First-principles data

HSE06@PBE gives tetragonal Li$_{2}$PbGeS$_{4}$ (space group I-42m, tetragonal) a computed smallest direct gap of 3.083 eV.
PBEsol gives a (0001)-oriented trigonal CoIr$_{2}$ surface (space group P-3m1, trigonal) (19.1 Å thin film) an E$_{vac}$ − E$_{F}$ of 5.54 eV.
LDA predicts that a two-dimensional structure of trigonal HfSTe (space group P3m1, trigonal) (4L) (remark: doubtful) has an E$_{vac}$ − E$_{F}$ of 4.89 eV.
PBE+D3(BJ) predicts that orthorhombic Rb$_{3}$KHg$_{2}$O$_{4}$ (space group Amm2, orthorhombic) has a computed band gap of 2.22 eV.
PET-OMat-S (machine-learned potential) gives PbGeBr2I2 (space group P2/m) (remark: doubtful: it includes the strain energy of another functional's geometry) a formation enthalpy of -0.74 eV per atom.
LDA predicts that a (10-10)-oriented trigonal NiZnSn$_{2}$ surface (space group P-3m1, trigonal) (11.0 Å thin film) has a mean density of states in a window of roughly ±0.2 eV centred on E$_{F}$ of 0.428 states/eV per atom.
rev-vdW-DF2 gives monoclinic ZrTi$_{2}$SnS$_{8}$ (space group P2, monoclinic) an a of 5.750 angstrom, a lattice parameter b of 7.134 angstrom, a c lattice constant of 6.114 angstrom, a density of 3.722 g/cc, a ⟨d$_{NN}$⟩ of 2.459 angstrom and an angle between the a and c axes of the conventional cell of 90.38 °.
LDA gives the (001) facet of cubic RbF (rubidium fluoride) (space group Fm-3m, cubic) (13.7 Å thin film) a ⟨d$_{NN}$⟩ of 2.709 angstrom, an extent of the slab's atomic coordinates along the surface normal of 10.95 angstrom and a minimum distance between any two atoms of 2.692 angstrom.
PBEsol predicts that the (10-10) facet of hexagonal WN (tungsten mononitride) (space group P6$_{3}$mc, hexagonal) (10.0 Å thin film) has a ⟨d$_{NN}$⟩ of 1.986 angstrom, an extent of the slab's atomic coordinates along the surface normal of 8.696 angstrom and a minimum distance between any two atoms of 1.952 angstrom.
r2SCAN+SOC gives a neutral Se vacancy (site 1 of 3) in a sheet of Sn2PtS3Se3 (27-atom cell, from the pure elements) (remark: doubtful: it includes the strain energy of another functional's geometry) a defect formation enthalpy ΔH$_{f}$ of 1.92 eV.
LDA gives LaPd2Sb2 (space group P4/nmm) an a of 4.614 angstrom and a c lattice constant of 10.27 angstrom. As measured, LaPd2Sb2 (P4/nmm) has a = 4.568, c = 10.266 Å (polycrystal).
HSEsol predicts that a (110)-oriented cubic barium dichloride surface (space group Fm-3m, cubic) (15.5 Å thin film) has an electron affinity χ of 1.20 eV.